DFT results

Task: estimate the PBE+D3(BJ) result for WMo3S5Se3 (space group Cm, #8) ((100) in-plane biaxial strain of +1.6%).
Answer: volume per atom 19 Å3/atom

Q: What does PET-MAD-S 1.6 (machine-learned potential) give for Co2AlBi (space group P21) (-0.5% uniaxial strain along [010])?
A: The volume per atom is 15 Å3/atom.

Task: estimate the DFT-r2SCAN result for B2 MgDy.
Answer: volume per atom 29 Å3/atom
Experimentally, MgDy (Pm-3m) has a volume of 27.13 Å³/atom (diffraction).

Task: estimate the DFT-PBEsol result for NaMoO2 (space group R-3m, #166) ((0001) in-plane biaxial strain of +1.2%).
Answer: volume per atom 10 Å3/atom

Q: What does PET-MAD-S 1.6 (machine-learned potential) give for InGaSe2 (space group I222, #23) ((001) in-plane biaxial strain of -2%)?
A: The volume per atom is 25 Å3/atom.

Task: estimate the DFT (LDA) result for Cd2Hg2S3Se (space group P3m1, #156) ((10-10) in-plane biaxial strain of -1%).
Answer: volume per atom 25 Å3/atom

Q: What does Tersoff (force field) give for Ge7Si (space group P3m1) (+1% biaxial strain in the (0001) plane)?
A: The volume per atom is 23 Å3/atom.

Q: What does SevenNet-l3i5+D3(BJ) (machine-learned potential) give for PbSiP2 (space group P3m1, #156) ((0001) in-plane biaxial strain of -0.8%)?
A: The volume per atom is 24 Å3/atom.

Task: estimate the SevenNet-l3i5 (machine-learned potential) result for RuSTe (space group Cm, #8).
Answer: volume per atom 21 Å3/atom

Task: estimate the MEAM (force field) result for MnFe2Ni2 (space group P4/mmm, #123) (-0.75% [001] uniaxial strain).
Answer: volume per atom 12 Å3/atom

Q: What does DFT-PBE give for SrCd3O4 (space group R-3m)?
A: The volume per atom is 14 Å3/atom.

Q: What does DFT-PBE give for β-silver telluride ((010) in-plane biaxial strain of -0.8%)?
A: The volume per atom is 23 Å3/atom.
In experiments on unstrained Ag2Te (P21/c), the volume is 22.56 Å³/atom (297 K, diffraction).

Task: estimate the MACE-MPA-0 (machine-learned potential) result for strontium zirconate (space group P4mm, #99).
Answer: volume per atom 15 Å3/atom
In experiments on SrZrO3 (Pnma), the volume is 13.79 Å³/atom (diffraction).

Q: What does DFT (LDA) give for Ti4TaC5 (space group I4/mmm, #139)?
A: The volume per atom is 10 Å3/atom.

Q: What does DFT-PBEsol give for Hf3Nb (space group Pmm2)?
A: The volume per atom is 20 Å3/atom.

Task: estimate the DFT-r2SCAN result for VHfCN (space group R3m, #160) ((0001) in-plane biaxial strain of -1.5%).
Answer: volume per atom 10 Å3/atom

Q: What does CHGNet 0.3.0 (machine-learned potential) give for SrCo2O3 (space group Cmmm, #65) (remark: doubtful: it relaxed to a cell whose proportions differ from the given one's by over 8%)?
A: The volume per atom is 14 Å3/atom.

Q: What does PET-MAD-S 1.6 (machine-learned potential) give for Ge2STe (space group Cm) (at 8 GPa)?
A: The volume per atom is 21 Å3/atom.

Task: estimate the MACE-MPA-0 (machine-learned potential) result for potassium fluoride (space group Fm-3m, #225) ((111) in-plane biaxial strain of +3.6%).
Answer: volume per atom 21 Å3/atom
As measured, unstrained KF (Fm-3m) has a volume of 19.11 Å³/atom (diffraction).

Q: What does PET-MAD-S 1.6+D3(BJ) (machine-learned potential) give for Sb2SSeTe (space group R3m, #160) ((0001) in-plane biaxial strain of -0.75%)?
A: The volume per atom is 28 Å3/atom.

Task: estimate the PET-MAD-S 1.6 (machine-learned potential) result for Au2CuSn3 (space group C2/m, #12).
Answer: volume per atom 22 Å3/atom

Q: What does DFT-r2SCAN give for NiCu3 (space group Cmmm, #65) (at 6 GPa)?
A: The volume per atom is 11 Å3/atom.

Task: estimate the DFT-r2SCAN result for wurtzite CdTe (space group P63mc) (+1.5% uniaxial strain along [1-100]).
Answer: volume per atom 35 Å3/atom
As measured, unstrained CdTe (F-43m) has a volume of 34.01 Å³/atom (diffraction).

Q: What does DFT-PBE give for 24R-SiC (space group R3m) (+2.4% biaxial strain in the (10-10) plane)?
A: The volume per atom is 11 Å3/atom.
In experiments on unstrained SiC (24-layer polytype, R3m), the volume is 10.37 Å³/atom (diffraction).